Crystal & Symmetry & System & Method & Remark & Result & expt. \\
\hline
zinc-blende cadmium(II) oxide & - & biaxially strained by +2% in the (110) plane & DFT-PBEsol & - & V/N 16.5 Å^3/atom & unstrained CdO (Fm-3m): volume 12.94 Å³/atom (diffraction) \\
ordered Sn₀.₅Ge₁.₅SiN₄ & Pm, no. 6 & +1.5% shear, axes [010] and [001] & DFT-PBE & - & mean nearest-neighbor separation 1.808 Å; distance from tin to the closest atom in its first coordination shell 1.970 Å; first-shell Sn bond distance (max.) 2.029 Å & - \\
HfWO5 & Pmm2 & +1% biaxial strain in the (001) plane & DFT-r2SCAN & - & CBM effective mass 0.85 m_e & - \\
Ba₃GeO₄ & Pm3̄m, no. 221 & - & DFT-PBEsol & - & elastic stiffness c44 33.77 GPa & - \\
ReSnS₂Se₂ & P3m1, no. 156 & -3% strain along [112̄0], no Poisson relaxation & PBE+D3(BJ) & - & N(EF) 0.534 states/eV per atom; energy difference ΔE with respect to the unstrained lattice 6.865 meV per atom; uniaxial normal stress (compression negative) -3.532 GPa & - \\
HgBaS₂ & R3̄m, no. 166 & - & DFT-r2SCAN & - & V/N 39.0 Å^3/atom & HgBaS2 (Pmc21): volume 27.86 Å³/atom (296 K, diffraction) \\
Ag₆STeBr₂ & C2, no. 5 & - & DFT-r2SCAN & doubtful: it includes the strain energy of another functional's geometry & E_f -0.26 eV atom⁻¹ & - \\
MoTaV₂Si₄ & Pmm2, no. 25 & - & DFT-r2SCAN & - & DOS within ~0.2 eV of EF 0.542 states/eV per atom & - \\
Pb₂Si & Imm2, no. 44 & -1.5% [100] uniaxial strain & DFT (LDA) & - & DOS within ~0.2 eV of EF 0.202 states/eV per atom; energy difference ΔE with respect to the unstrained lattice 0.860 meV per atom; uniaxial normal stress (compression negative) -0.480 GPa & - \\
FeRhPd2 & Fm-3m & - & MACE-MPA-0 (machine-learned potential) & without LO-TO splitting & highest phonon wavenumber at q = 0 (without LO–TO splitting) 176 1/cm & - \\
layered lithium niobite & - & -3.6% strain along [0001], no Poisson relaxation & DFT-PBE & - & direction-averaged hole mass mh (harmonic mean) 0.614 m_e; energy difference ΔE with respect to the unstrained lattice 10.83 meV per atom; uniaxial normal stress (compression negative) -9.582 GPa & - \\
ordered Na₀.₅Li₀.₅ScTe₂ & P4/mmm, no. 123 & - & DFT-PBE & without LO-TO splitting & highest phonon wavenumber at q = 0 (without LO–TO splitting) 246 1/cm & - \\
ordered PbZr₀.₅Ti₀.₅O₃ & Amm2, no. 38 & biaxially strained by +1.5% in the (001) plane & DFT-PBE & - & direction-averaged hole mass mh (harmonic mean) 0.589 m_e & - \\
MnCuO₂ & P1̄, no. 2 & biaxially strained by +2.4% in the (100) plane & DFT-PBEsol & - & lattice parameter along the a axis 2.813 Å; unit cell dimension b 3.158 Å; lattice parameter c 6.009 Å; mass per unit volume 5.472 g/cm^3; mean nearest-neighbor separation 1.863 Å; distance from copper to the closest atom in its first coordination shell 1.847 Å & MnCuO2 (triclinic distorted delafossite, C-1 setting, P-1): a = 5.575, b = 2.88, c = 5.893 Å (2 K, neutron powder diffraction, on the paper's own axes); unstrained MnCuO2 (crednerite, C2/m): density 5.46 g/cm³ (calculated from X-ray cell) \\
PtSeTe & P3m1, no. 156 & under 3 GPa pressure & LDA (VWN) & - & N(EF) 0.357 states/eV per atom & - \\
copper & I4/mmm, no. 139 & - & WC+SOC & - & calculated bandgap 0.00 eV & Cu (phase not stated): band gap 0 eV (a metal, no gap) \\